Computed values

SnGe2STe2 (P3m1), at 2 GPa by PET-OMAD-S (machine-learned potential) -> V/N 24.3 Å³ per atom
tetragonal Ti-Ni-Ga compound Ti3Ni2Ga (#123) by SOGGA11 -> V/N 15.2 Å³ per atom
tetragonal Sn2PbSSeTe (#107) by PET-MAD-S 1.6 (machine-learned potential) -> V/N 29.1 Å³ per atom
orthorhombic Ni-Au-Pd compound Ni3Au3Pd2 (#21) by PET-OMat-S (machine-learned potential) -> V/N 14.7 Å³ per atom
orthorhombic CoBiS (cobalt bismuth sulfide) (#31), biaxially strained by +0.75% in the (010) plane by SevenNet-l3i5 (machine-learned potential) -> V/N 18.7 Å³ per atom
orthorhombic ordered YIn0.5Ga0.5 (#38) by PET-OMAD-S (machine-learned potential) -> V/N 25.1 Å³ per atom
CsAgMgTe2 (I-4m2), +3% uniaxial strain along [100] by r²SCAN -> V/N 34.5 Å³ per atom
rhombohedral ordered Cd0.5Mg0.5S0.5Se0.5 (#160), biaxially strained by +0.75% in the (0001) plane by MS-PBEl -> V/N 26.5 Å³ per atom
tetragonal CaFeCoSi2 (calcium iron cobalt silicide) (#119) by LDA -> V/N 14.3 Å³ per atom
ZnPbF6 (R-3) by LDA -> V/N 12.5 Å³ per atom; vs measured: volume = 13.86 Å³/atom (diffraction)
tetragonal ordered Mg0.5Cd0.5S (#122) by GGA-PBEsol -> V/N 23.6 Å³ per atom
Nb6CN2 (P-31m) by BLYP -> V/N 14.3 Å³ per atom
tetragonal CdScSe2 (cadmium scandium selenide) (#123) by LDA -> V/N 21.0 Å³ per atom
anatase-type ZrO2 (I41/amd), at 8 GPa by rigid-ion Morse (force field) -> V/N 13.7 Å³ per atom; vs measured: ZrO2 (P21/c) at ambient pressure: volume = 11.73 Å³/atom (298 K, diffraction)
Ba2SeH2 (P-3m1), at 2 GPa by mBEEF -> V/N 26.5 Å³ per atom
rhombohedral Cd7Se5Te2 (#160) by r²SCAN -> V/N 30.6 Å³ per atom